According to PET-OMat-S (machine-learned potential), nitrogen substituting for boron (9-fold site) in monoclinic ZrNbB2 (C2, No. 5) (site fraction 1/14) has an energy of substitution of 1.26 eV.
At the r2SCAN level, a neutral calcium-site vacancy in tetragonal CaPd2O4 (I4_1/a, No. 88) (28-atom cell, chemical potentials of the pure elements) shows a defect formation energy of 9.72 eV.
According to PET-OMAD-S (machine-learned potential), the (100) surface plane of monoclinic HfTi4MoN6 (C2/m, No. 12) (4.5 Å thick) has a specific surface energy of 2.81 J m⁻².
According to r2SCAN, the (10-10) surface plane of rhombohedral Ti3Mo3Al2 (R32, No. 155) (4.1 Å thick) has an average nearest-neighbor distance of 2.489 Å, a film thickness measured between the outermost atomic centers of 2.699 Å and a smallest interatomic separation of 2.386 Å.
According to PET-OMAD-S (machine-learned potential), Hf substituting for Ti in TiW7 (Im-3m) (1 in 4) has an energy of substitution of 0.57 eV.
At the PBEsol level, a neutral C vacancy (4-fold site) in SnSi5C2Ge4 (P3m1) (36-atom cell, from the pure elements) (remark: doubtful: a reported test of magnetic order or of stability may not show what is said of it) shows a defect formation energy of -0.16 eV.
According to HSE06, vanadium substituting for ruthenium in marcasite-type ruthenium dinitride (site fraction 1/8) (remark: doubtful: it includes the strain energy of another functional's geometry) has an energy of substitution of -1.84 eV.
According to PBEsol, the (100) surface plane of tetragonal In4SbSe3 (I4/mmm, No. 139) (11.8 Å thick) has an electron work function of 4.28 eV.
At the BEEF-vdW level, the (10-11) surface plane of trigonal FeCo4 (P-3m1, No. 164) (8.5 Å thick) shows an electronic density of states near the Fermi level (within about 0.2 eV) of 1.005 states/eV per atom, a spin polarization near the Fermi level of -71.75 % and a largest local spin magnetic moment μ_spin of 2.752 Bohr magnetons.
At the r²SCAN+SOC level, the (110) surface of YIrGe (Pnma) (3.6 Å film) shows an electron work function of 3.60 eV.
According to PBEsol, hafnium substituting for yttrium (6-fold site) in hexagonal Y3InN2 (P6_3/mmc, No. 194) (site fraction 1/18) (remark: doubtful) has an electronic density of states near the Fermi level (within about 0.4 eV) of 0.417 states/eV per atom.
At the PET-MAD-S 1.6 (machine-learned potential) level, BeZn4S5 (R3m) shows an elastic modulus C44 of 33.49 GPa, a Poisson's ratio (Voigt–Reuss–Hill average) of 0.292, a polycrystalline longitudinal sound velocity of 5.778 km s⁻¹, a polycrystalline transverse sound velocity of 3.130 km s⁻¹ and a θ_D from elastic constants of 392.8 K.
According to AM05, a neutral yttrium-on-magnesium antisite defect (next to 10 Mg, 1 Mn and 1 Y) in hexagonal Mg14YMn (P-6m2, No. 187) (supercell of 32 atoms) has an electronic density of states near the Fermi level (within about 0.4 eV) of 0.604 states/eV per atom, a spin polarization near the Fermi level of -14.46 %, a net μ_spin per cell of 7.819 Bohr magnetons and a largest local spin magnetic moment μ_spin of 3.755 Bohr magnetons.
According to r2SCAN, the (010) surface plane of monoclinic MgBeSe2 (Cm, No. 8) (3.8 Å thick) has an EA of 2.59 eV.
In the lab, CuInS2 (I-42d) shows an ionisation energy of 5.05 eV. According to OFR2, the (010) surface plane of orthorhombic copper indium disulfide (Pna2_1, No. 33) (15.5 Å thick) has an ionization energy of 4.97 eV.
According to r2SCAN, the (010) surface plane of monoclinic CuHg2InSe4 (Cm, No. 8) (10.5 Å thick) has an average nearest-neighbor distance of 2.495 Å, a film thickness measured between the outermost atomic centers of 9.132 Å and a smallest interatomic separation of 2.339 Å.
At the SevenNet-l3i5 (machine-learned potential) level, gallium substituting for boron in tetragonal Ta2FeB2 (P4/mbm, No. 127) (site fraction 1/12) (remark: doubtful: it relaxed to a cell whose proportions differ from the given one's by over 8%) shows an energy of substitution of 2.86 eV.
According to PBEsol, a neutral tellurium-site vacancy in rhombohedral Pt2Te3 (R-3c, No. 167) (30-atom cell, Te-rich growth conditions) has a defect formation energy of 1.93 eV.
Measurements on bulk CaMoO4 (I41/a) find a band gap of 3.87 eV (powder, optical band gap). At the HSE06@PBE level, the (001) surface plane of scheelite-type calcium molybdenum oxide (11.3 Å thick) shows a theoretical bandgap energy of 5.19 eV.
At the LDA level, chromium substituting for magnesium in wurtzite magnesium selenide (P6_3mc, No. 186) (site fraction 1/24) shows a theoretical HOMO-LUMO gap of 0.000 eV.
At the r2SCAN level, tetragonal La2Ni3PtSi3Ge (P-4m2, No. 115) shows a lattice parameter a of 4.130 Å, a c of 9.843 Å, a calculated density of 7.969 g/cc, an average nearest-neighbor distance of 2.558 Å, an average bond length from Ge to its 4 closest atoms of 2.391 Å and an average bond length from Si to its 4 closest atoms of 2.421 Å.
At the PBEsol+D3 level, a sheet of BiIn2SbTe6 (Pm) (2 layers) (remark: doubtful) shows an EA of 4.52 eV.
At the LDA level, orthorhombic Zr3Hf2TiGeSi2 (Amm2, No. 38) (remark: doubtful: it includes the strain energy of another functional's geometry) shows an excess enthalpy over a mechanical mixture of P-62m Zr3Ti3GeSi2 and P-62m Zr3Hf3GeSi2 of 4.796 meV atom⁻¹.
At the WC level, gold substituting for manganese in cubic manganese aluminum (Pm-3m, No. 221) (site fraction 1/16) (remark: doubtful: the result may owe much to the strain of another method's geometry) shows a net μ_spin per cell of 39.07 Bohr magnetons and a largest local spin magnetic moment μ_spin of 2.734 Bohr magnetons.
According to PBEsol, zinc substituting for silicon (5-fold site) in tetragonal NpIr2Si2 (P4/nmm, No. 129) (6.25% Zn doping) (remark: not the ground state) has a lattice parameter a of 4.092 Å, a c of 9.805 Å, an average bond length at the dopant site (5 nearest neighbors) of 2.493 Å and an atomic volume change ΔΩ/Ω_0 of 0.434 %.
At the PBEsol level, a neutral barium-site vacancy in cubic barium boride (Pm-3m, No. 221) (56-atom cell, Ba-rich growth conditions) shows a defect formation energy of 5.93 eV.
According to PET-MAD-S 1.6 (machine-learned potential), tantalum substituting for zirconium in tetragonal Zr2GaSb3 (P-4m2, No. 115) (site fraction 1/8) has an energy of substitution of 1.51 eV.
According to PBEsol, the (11-20) surface plane of rhombohedral Cu7Al (R-3m, No. 166) (5.2 Å thick) has an electron work function of 4.37 eV.
According to r2SCAN, the (010) surface plane of monoclinic MgCu2In2S5 (Cm, No. 8) (3.9 Å thick) has a specific surface energy of 0.46 J m⁻².
According to PBEsol, the (100) surface plane of tetragonal CoSn4 (P4/nbm, No. 125) (12.4 Å thick) has a specific surface energy of 0.99 J m⁻².
According to vdW-DF2, a thin (110)-oriented layer of plumbic oxide (≈9 Å thick, O → S substitution at the outermost O sites) has an ionization energy of 7.01 eV.
According to LDA, Br substituting for Te in kotulskite (PdTe) (P63/mmc) (1 in 24) (remark: doubtful) has an electronic density of states near the Fermi level (within about 0.4 eV) of 0.469 states/eV per atom.